First-principles data

Q: What does r²SCAN give for NbIrGa5 (space group P4/mmm) (at 10 GPa)?
A: The computed bandgap energy is 0.0 eV.

Measurements on unstrained SrTa4O11 (P6322) find a volume of 13.05 Å³/atom (295 K, diffraction).
Q: What does r²SCAN give for SrTa4O11 (space group P6_322) (uniaxial strain ε = +2% along [1-100])?
A: The atomic volume is 13 Å^3/atom.

Q: What does HSE give for Ni5PbAs (space group P4/mmm) (fixed Ni5GeAs cell)?
A: The electronic density of states near the Fermi level (within about 0.2 eV) is 0.334 states/eV per atom.

Q: What does GAM give for MgCd2ZnS4 (space group P-42m)?
A: The atomic volume is 24 Å^3/atom.

Task: estimate the MACE-MPA-0 (machine-learned potential) result for ZnBiP (space group P3m1) (remark: without LO-TO splitting).
Answer: highest-frequency Γ mode without LO–TO splitting 182 cm-1

Task: estimate the HSE result for Sn2SeTe (space group Pmn2_1).
Answer: computed bandgap energy 0.8 eV

Q: What does r²SCAN give for CuIr7 (space group Fm-3m)?
A: The aggregate shear-wave velocity V_S is 2.943 km/s and the Debye temperature derived from elastic moduli is 405.1 K.

Task: estimate the GGA-PBEsol result for La4O3 (space group I4/mmm).
Answer: electronic density of states near the Fermi level (within about 0.2 eV) 0.680 states/eV per atom

Q: What does DFT-LDA give for C4Br6 (space group C2/m)?
A: The ΔE_f is 0.2 eV/atom.

Task: estimate the MS-PBEl result for MnCrB4 (space group P6/mmm) (remark: doubtful).
Answer: atomic volume 8 Å^3/atom

Task: estimate the TM result for Sn9Si7 (space group P3m1) (remark: doubtful: the cell isn't fully relaxed).
Answer: electronic density of states near the Fermi level (within about 0.4 eV) 0.180 states/eV per atom

Q: What does HSE give for Ca2ZrS2Se2 (space group I4/mmm)?
A: The computed bandgap energy is 0.6 eV.

Q: What does vdW-DF3-opt2 give for BaSr3O3 (space group Imm2) (remark: doubtful: the gap is so narrow that the bands may be inverted)?
A: The CBM effective mass is 0.26 m_0.

Q: What does GGA-PBEsol give for Sc6AlN7 (space group I4/mmm)?
A: The electronic density of states near the Fermi level (within about 0.4 eV) is 0.035 states/eV per atom.

Q: What does GGA-PBEsol give for SnCd4S2Te3 (space group I4mm)?
A: The atomic volume is 25 Å^3/atom.

Task: estimate the rVV10 result for C6H14O5 (space group C2) (at 6 GPa).
Answer: CBM effective mass 2.80 m_0